Simulation summary

Task: estimate the HSE06 result for cubic Ba2BiTaO6 (#225) (at 2.5 GPa).
Answer: lattice constant a 8.543 Å, density 8.102 g/cm³, mean distance to the nearest neighbour 2.218 Å, shortest distance from Ta to its first shell of neighbours 1.976 Å, longest distance from Ta to its first shell of neighbours 1.976 Å and change in volume -1.692 %

Q: What does GGA-PBEsol give for trigonal NaRuS2 (#164)?
A: The bulk modulus is 73 GPa.

Task: estimate the PET-OMat-S (machine-learned potential) result for Lu2Mo2C3 (C2/m) (-1.5% biaxial strain in the (001) plane).
Answer: energy relative to the unstrained cell 7.037 meV/atom and mean in-plane stress, positive in tension -5.328 GPa

Q: What does mBEEF give for cubic BaSrInSbO6 (#216) (on the lattice of BaSrNiSbO6)?
A: The calculated band gap is 3.0 eV.

Task: estimate the r²SCAN result for rhombohedral Mo3Ru2 (#166).
Answer: lattice constant a 2.745 Å, lattice constant c 34.46 Å, density 10.85 g/cm³ and mean distance to the nearest neighbour 2.664 Å

Q: What does GGA-PBEsol give for monoclinic Mg2HgSe2Te (#8)?
A: The shear modulus (Hill average) is 13.57 GPa, the Young's modulus (Hill average) is 36.94 GPa, the Poisson's ratio (Hill average) is 0.362, the longitudinal speed of sound in a polycrystal is 3.512 km/s and the transverse speed of sound in a polycrystal is 1.635 km/s.

Q: What does GGA-PBEsol give for Ru2NiCuAl2 (P4mm)?
A: The density of states within about 0.4 eV of the Fermi level is 0.852 states/eV per atom.

Task: estimate the OFR2 result for cubic MnIr3 (#221).
Answer: density of states within about 0.2 eV of the Fermi level 0.958 states/eV per atom, mean Fermi velocity 4.137 10⁵ m/s, spin polarisation near the Fermi level 55.94 % and largest spin moment on one atom 2.667 μB

Task: estimate the r²SCAN result for rhombohedral Y4HfZr3O14 (#166).
Answer: volume 13 Å³ per atom

Q: What does LDA give for rhombohedral Nb2V3Fe (#166) (+1.6% biaxial strain in the (0001) plane)?
A: The density of states within about 0.2 eV of the Fermi level is 0.937 states/eV per atom.

Q: What does SevenNet-l3i5 (machine-learned potential) give for rhombohedral Pd4HgO8 (#166)?
A: The volume is 15 Å³ per atom.

Q: What does HSE06 give for Mo2RhAl (P4/mmm) (on the lattice of Mo2RhCo)?
A: The elastic constant C13 is 293.5 GPa, the elastic constant C33 is 387.9 GPa, the elastic constant C44 is 217.7 GPa, the Poisson's ratio (Hill average) is 0.325, the longitudinal speed of sound in a polycrystal is 7.243 km/s and the transverse speed of sound in a polycrystal is 3.685 km/s.

Task: estimate the r²SCAN result for CaAgAl4Ge2 (R-3m).
Answer: formation energy -0.3 eV per atom

Task: estimate the r²SCAN result for monoclinic Mg2SnZnO4 (#10) (at 16 GPa).
Answer: lattice constant a 5.268 Å, lattice constant b 2.980 Å, lattice constant c 5.584 Å, density 5.985 g/cm³ and mean distance to the nearest neighbour 2.080 Å

Q: What does GGA-PBEsol give for LiTaO3 (P4/mbm)?
A: The volume is 11 Å³ per atom.
Experimentally, LiTaO3 (R3c) has a volume of 10.56 Å³/atom (diffraction).

Q: What does MACE-MPA-0 (machine-learned potential) give for tetragonal Au5NiAs (#123)?
A: The elastic constant C44 is 22.01 GPa, the highest zone-centre vibration of the computed cell is 153.6 cm⁻¹, the Poisson's ratio (Hill average) is 0.400, the longitudinal speed of sound in a polycrystal is 2.962 km/s, the transverse speed of sound in a polycrystal is 1.211 km/s and the elastic Debye temperature is 154.8 K.

Q: What does LDA give for rhombohedral Pb4SSe3 (#166)?
A: The calculated smallest direct gap is 0.276 eV.

Q: What does r²SCAN give for hexagonal Nb6CuAsP (#174) (-1.2% biaxial strain in the (0001) plane)?
A: The density of states within about 0.2 eV of the Fermi level is 0.823 states/eV per atom, the energy relative to the unstrained cell is 3.541 meV/atom and the mean in-plane stress, positive in tension is -2.965 GPa.

Task: estimate the HSE06 result for Mn4Co3Pt (P4/mmm) (on the lattice of Mn4Co3Ni) (remark: doubtful: the cells may be in different spin or electronic states, so their differences needn't come from the stated change).
Answer: density of states within about 0.2 eV of the Fermi level 0.327 states/eV per atom, spin polarisation near the Fermi level 16.75 % and largest spin moment on one atom 3.670 μB

Task: estimate the GGA-PBEsol result for tetragonal FeCo5Li2 (#139).
Answer: lattice constant a 3.979 Å, lattice constant c 10.90 Å, density 7.017 g/cm³, mean distance to the nearest neighbour 2.400 Å, shortest distance from Fe to its first shell of neighbours 2.392 Å and longest distance from Fe to its first shell of neighbours 2.392 Å

Task: estimate the GGA-PBEsol result for Ti6ZnSn (P4/mmm) (-1% uniaxial strain along [001]).
Answer: calculated band gap 0.0 eV

Task: estimate the LDA result for trigonal InB5P3Sb3 (#156).
Answer: density of states within about 0.4 eV of the Fermi level 0.151 states/eV per atom

Task: estimate the HSE06+D3(BJ) result for triclinic C6H8O4 (#1) (at 4 GPa) (remark: doubtful).
Answer: mean electron effective mass 2.22 electron masses

Q: What does WC give for orthorhombic MgCd3S3Se (#47)?
A: The density of states within about 0.4 eV of the Fermi level is 0.177 states/eV per atom.

Q: What does HSE06 give for rhombohedral Sr2RhAl (#160)?
A: The elastic Debye temperature is 154.1 K.

Task: estimate the BEEF-vdW result for Sr3Mg2Cu2As4 (P-3m1).
Answer: volume 24 Å³ per atom

Task: estimate the GFN1-xTB (tight binding) result for monoclinic SnSi5N8 (#6).
Answer: hole mass (harmonic mean over directions) 2.172 m_e, shear modulus (Hill average) 73.47 GPa, Young's modulus (Hill average) 188.9 GPa, Poisson's ratio (Hill average) 0.286 and Vickers hardness (empirical estimate) 11.09 GPa

Task: estimate the PET-MAD-S 1.6 (machine-learned potential) result for Al3B2Sb3As2 (R3m).
Answer: elastic constant C44 37.71 GPa, Poisson's ratio (Hill average) 0.254, Vickers hardness (empirical estimate) 6.080 GPa, longitudinal speed of sound in a polycrystal 5.180 km/s, transverse speed of sound in a polycrystal 2.973 km/s and elastic Debye temperature 348.2 K

Task: estimate the GGA-PBEsol result for Co8TiMn3Ga4 (Pm-3m).
Answer: volume 11 Å³ per atom

Task: estimate the rVV10 result for tetragonal La2Pt4Al3Si (#115).
Answer: density of states within about 0.2 eV of the Fermi level 0.578 states/eV per atom

Task: estimate the r²SCAN result for hexagonal niobium monotelluride (#194).
Answer: density of states within about 0.2 eV of the Fermi level 0.675 states/eV per atom, mean Fermi velocity 4.605 10⁵ m/s, shear modulus (Hill average) 70.69 GPa, Young's modulus (Hill average) 177.9 GPa, elastic constant C11 166.6 GPa and elastic constant C12 74.27 GPa

Task: estimate the GGA-PBEsol result for orthorhombic HfNb2P (#63) (+3% biaxial strain in the (001) plane).
Answer: calculated band gap 0.0 eV